formula	symmetry	system	functional	remark	result	experiment
Sr4Cu2Fe3O8Se2	I4/mmm, no. 139	-	r2SCAN	-	rms displacement of Sr along c at 298 K 0.094 Å; root-mean-square displacement of strontium perpendicular to the c axis at 298 K 0.085 Å; rms displacement of Cu along c at 298 K 0.127 Å; root-mean-square displacement of copper perpendicular to the c axis at 298 K 0.118 Å; rms displacement of Fe along c at 298 K 0.069 Å; root-mean-square displacement of iron perpendicular to the c axis at 298 K 0.069 Å	-
AgCu2PS4	Pmn21, no. 31	-	r2SCAN	-	energy of the nonpolar reference structure relative to the polar phase 270 meV atom⁻¹	-
Er2Si2O7	P21/c	-	r2SCAN	-	square root of the per-axis mean-square displacement (MSD) of Er at 0 K 0.030 Å; square root of the per-axis mean-square displacement (MSD) of Si at 0 K 0.039 Å; square root of the per-axis mean-square displacement (MSD) of O at 0 K 0.057 Å	-
MnGa4O8	C2/m, no. 12	-	r²SCAN+U	-	Ga–O nearest-neighbor distance 1.82 Å; Mn–O nearest-neighbor distance 1.86 Å	-
GaAl3O6	P-1, no. 2	-	r2SCAN	-	ΔE_f -2.99 eV/atom	-
PdRuF6	R-3, no. 148	-	r2SCAN	-	mean on-site force constant Φ_ii of Pd 205 N/m; mean on-site force constant Φ_ii of Ru 677 N/m; mean on-site force constant Φ_ii of F 139 N/m	-
AgMgInF6	P42nm, no. 102	electrons	HSE06+SOC	-	Seebeck coefficient at 600 K and a carrier concentration of 1e+18 cm⁻³ -500 μV/K; Seebeck coefficient at 600 K and a carrier concentration of 1e+19 cm⁻³ -304 μV/K; Seebeck coefficient at 600 K and a carrier concentration of 1e+20 cm⁻³ -129 μV/K	-
Zn2GaCr3Se8	R-3m, no. 166	-	r2SCAN	-	rms displacement of Zn along c at 298 K 0.100 Å; root-mean-square displacement of zinc perpendicular to the c axis at 298 K 0.097 Å; rms displacement of Ga along c at 298 K 0.089 Å; root-mean-square displacement of gallium perpendicular to the c axis at 298 K 0.109 Å; rms displacement of Cr along c at 298 K 0.080 Å; root-mean-square displacement of chromium perpendicular to the c axis at 298 K 0.080 Å	-
PrSF	P4/nmm	holes	HSE06	-	Seebeck coefficient at 900 K and a carrier concentration of 1e+18 cm⁻³ 717 μV/K; Seebeck coefficient at 900 K and a carrier concentration of 1e+19 cm⁻³ 519 μV/K; Seebeck coefficient at 900 K and a carrier concentration of 1e+20 cm⁻³ 324 μV/K; Seebeck coefficient at 900 K and a carrier concentration of 1e+21 cm⁻³ 151 μV/K	-
TaRh2	Pnma, no. 62	absolute temperature 600 K	r2SCAN	metallic, and in good metals electrons carry most of the heat; the lattice part leaves out scattering by electrons, so may be too high	κ_L 2.0 W/mK; phonon thermal conductivity of the isotopically pure crystal 2.0 W/mK; κ_lat (grain size 100 nm) 1.8 W/mK; lattice thermal diffusivity α_L 0.75 mm²/s; C_V 2.71 MJ/(m³ K); heat-capacity-weighted anharmonic linewidth (% of frequency) 2.7	-
Ca2ZrSi4O12	P21/m, no. 11	holes	r²SCAN+SOC	-	Seebeck coefficient at 300 K and a carrier concentration of 1e+18 cm⁻³ 695 μV/K; Seebeck coefficient at 300 K and a carrier concentration of 1e+19 cm⁻³ 496 μV/K; Seebeck coefficient at 300 K and a carrier concentration of 1e+20 cm⁻³ 299 μV/K; Seebeck coefficient at 300 K and a carrier concentration of 1e+21 cm⁻³ 112 μV/K	-
3R-AgRhO2	-	-	r2SCAN	-	mean on-site force constant Φ_ii of Ag 124 N/m; mean on-site force constant Φ_ii of Rh 511 N/m; mean on-site force constant Φ_ii of O 250 N/m	-
YMg2Cr3S8	R-3m, no. 166	-	HSE06	-	ε_∞ 6.11; n 2.47; birefringence 0.139; optical reflectivity at photon energies below E_g 0.180; electronic polarisability 42.6 Å³ per formula unit	-
chalcopyrite InGaP2	I-42d	-	r2SCAN	-	dimensionless Fröhlich coupling strength for electrons 0.127; electron polaron binding energy E_p 5.6 meV; conduction-band polaron mass 0.11 m0; hole polaron coupling constant (Froehlich alpha) 0.278; polaron binding energy for holes 12 meV; polaronic hole mass 0.46 m0	-
wurtz-stannite Ag2CdSnS4	-	absolute temperature 300 K	r²SCAN+rVV10	-	phonon frequency at which cumulative κ_lat reaches 50% of the total 25 cm^-1; phonon frequency at which cumulative κ_lat reaches 90% of the total 98 cm^-1	-
anorpiment (arsenic(III) sulfide)	-	holes	HSE06+SOC	-	Seebeck coefficient at 300 K and a carrier concentration of 1e+18 cm⁻³ 536 μV/K; Seebeck coefficient at 300 K and a carrier concentration of 1e+19 cm⁻³ 338 μV/K; Seebeck coefficient at 300 K and a carrier concentration of 1e+20 cm⁻³ 152 μV/K; Seebeck coefficient at 300 K and a carrier concentration of 1e+21 cm⁻³ 31 μV/K	-
CaZnSn	P63mc	-	r2SCAN	-	mean on-site force constant Φ_ii of Ca 73 N/m; mean on-site force constant Φ_ii of Zn 69 N/m; mean on-site force constant Φ_ii of Sn 103 N/m	-
CaYAgS3	C2/m	-	HSE06	-	ε_∞ 5.87; n 2.42; birefringence 0.017; optical reflectivity at photon energies below E_g 0.173; electronic polarisability 19.6 Å³ per formula unit	-
germanium telluride	Pnma, no. 62	absolute temperature 300 K	r²SCAN+rVV10	-	κ_lat (a axis) 0.93 W/mK; b-axis lattice thermal conductivity 6.2 W/mK; lattice part of the thermal conductivity along c 2.5 W/mK	GeTe (R3m): thermal conductivity 1.75 W/(m K) (polycrystal, 295 K, less the electrons' part, laser flash); GeTe (rhombohedral, R3m): thermal conductivity 3.37 W/(m K) (polycrystal, 7.8e+20 carriers per cm³, 298 K, lattice part)
MnInAlTe4	I-4	-	r²SCAN+rVV10	-	magnetization M 0.00 μB per atom	-
Sr3FeN3	P63/m	-	r2SCAN	-	square root of the per-axis mean-square displacement (MSD) of Sr at 298 K 0.090 Å; square root of the per-axis mean-square displacement (MSD) of Fe at 298 K 0.077 Å; square root of the per-axis mean-square displacement (MSD) of N at 298 K 0.094 Å	-
yttrium bromide	R-3, no. 148	electrons	r²SCAN+SOC	-	(S²σ/τ)_max at T = 300 K 25 ×10¹⁰ W/(m K² s); (S²σ/τ)_max at T = 600 K 37 ×10¹⁰ W/(m K² s); (S²σ/τ)_max at T = 900 K 41 ×10¹⁰ W/(m K² s)	-
Ga4As3P	P-43m	electrons	r²SCAN+SOC	-	Seebeck coefficient at 600 K and a carrier concentration of 1e+18 cm⁻³ -356 μV/K; Seebeck coefficient at 600 K and a carrier concentration of 1e+19 cm⁻³ -232 μV/K; Seebeck coefficient at 600 K and a carrier concentration of 1e+20 cm⁻³ -161 μV/K	-
NiV2O6	C2/c	-	r²SCAN+U	-	V–O nearest-neighbor distance 1.64 Å; Ni–O nearest-neighbor distance 2.01 Å	-
InGaAs2	I-42d, no. 122	-	r²SCAN+rVV10 and r²SCAN	signs depend on the cell's orientation	piezoelectric charge coefficient d14 -2.5 pC/N; piezoelectric charge coefficient d36 -2.7 pC/N	-
lead fluorobromide	P4/nmm, no. 129	-	r2SCAN	without LO-TO splitting	highest-frequency Γ mode without LO–TO splitting 272 cm^-1	-
TaMnCoAl	F-43m	at 300 K	r2SCAN	-	median mean free path of heat-carrying phonons 130 nm; median v_g of heat-carrying phonons 3.5 km s⁻¹; κ-weighted median phonon relaxation time 34 ps	-
MoPt2-type VPt2	Immm, no. 71	-	r2SCAN	-	average V vibrational frequency ω_av 212 cm^-1; average Pt vibrational frequency ω_av 125 cm^-1	-
CuNb3O8	P21/c, no. 14	-	HSE06+SOC	The electrons are so heavy that they may hop rather than move in bands, which the calculation assumes	intrinsic σ/τ at 900 K 0.00012 ×10¹⁸ per Ω m s	-
Na2Mg2FeH8	Pbam, no. 55	holes	HSE06+SOC	The holes are so heavy that they may hop rather than move in bands, which the calculation assumes	Seebeck coefficient at 600 K and a carrier concentration of 1e+18 cm⁻³ 822 μV/K; Seebeck coefficient at 600 K and a carrier concentration of 1e+19 cm⁻³ 624 μV/K; Seebeck coefficient at 600 K and a carrier concentration of 1e+20 cm⁻³ 426 μV/K; Seebeck coefficient at 600 K and a carrier concentration of 1e+21 cm⁻³ 232 μV/K	-
MgSnAsP	Cc	-	HSE06+SOC	-	equilibrium electron-hole pair density of the undoped crystal at 900 K 6.3e+14 cm^-3	-
MgNi4O8	R-3m, no. 166	absolute temperature 300 K	r²SCAN+U	-	lattice thermal conductivity along the a axis within a single 100 nm grain 20 W/mK; b-axis κ_ph within one 100 nm crystallite 20 W/mK; grain-interior phonon thermal conductivity parallel to c at 100 nm grain size 7.0 W/mK	-